Calculated properties

Crystal  Space group  System  Theory  Remark  Result  lab value
I<sub>6</sub>Na<sub>2</sub>SbTl  R3  -  HISS  -  computed largest gap near E<sub>F</sub> 2.588 eV; computed HOMO-LUMO gap 2.588 eV  -
LiNbO3-type zinc metatitanate  R3c  Pd-on-Ti substitution (PdTi), substituted fraction x = 1/8  HSE  -  computed largest gap near E<sub>F</sub> 3.242 eV; computed HOMO-LUMO gap 3.242 eV  undoped ZnTiO3 (R-3): band gap 3.1 eV
N<sub>4</sub>WZn<sub>3</sub>  I-42m  -  HSE  -  computed largest gap near E<sub>F</sub> 3.341 eV; computed HOMO-LUMO gap 3.341 eV  N4WZn3 (Pmn21): band gap 4.0 eV (powder, diffuse reflectance)
CuKTe  P6<sub>3</sub>/mmc  neutral Cu vacancy defect (VCu), 24-atom host supercell  HSE  doubtful  computed largest gap near E<sub>F</sub> 1.675 eV; M<sub>tot</sub> per cell 0.000 μ_B; largest local magnetic moment (spin contribution) 0.000 μ_B  -